[SevenNet-0+D3(BJ) (machine-learned potential)] monoclinic BiSb₃SeTe₅ (Cm), -1.5% (100) biaxial strain: average volume per atom = 30.7 A^3/atom
[PBE+D3(BJ)] hexagonal In₂SbI (P6₃mc), -1% (0001) biaxial strain: average volume per atom = 39.5 A^3/atom
[PBEsol] Hf₂CS MAX phase: average volume per atom = 14.5 A^3/atom
[r2SCAN] monoclinic Ba₂BiPbO₆ (C2/m): average volume per atom = 16.2 A^3/atom
[MACE-MPA-0 (machine-learned potential)] monoclinic CoPt₃Ge₄ (Pm), +1.6% (010) biaxial strain: average volume per atom = 16.1 A^3/atom
[PBEsol] monoclinic Ag₃Cu₃Sn₂ (Pm), +3% (001) biaxial strain: average volume per atom = 16.7 A^3/atom
[r2SCAN] Sc3GaN4 (R-3m): average volume per atom = 10.9 A^3/atom
[LDA] cubic AlCu (Pm-3m): average volume per atom = 12.5 A^3/atom; vs experimental value: AlCu (C2/m): volume 14.03 Å³/atom (diffraction)
[PBEsol] wurtzite cadmium telluride (P6₃mc): average volume per atom = 33.9 A^3/atom; vs experimental value: CdTe (F-43m): volume 34.01 Å³/atom (diffraction)
[PBE] cubic PbVO₃, (111)-layered antiferromagnetic order: average volume per atom = 11.8 A^3/atom; vs experimental value: PbVO3 (P4mm): volume 13.49 Å³/atom (293 K, diffraction)
[rev-vdW-DF2] WMo3Se8 (P-6m2), +1% biaxial strain in the (0001) plane: average volume per atom = 20.8 A^3/atom
[PBEsol] monoclinic ordered Hf₀.₄Ti₀.₆N (C2/m): average volume per atom = 10.2 A^3/atom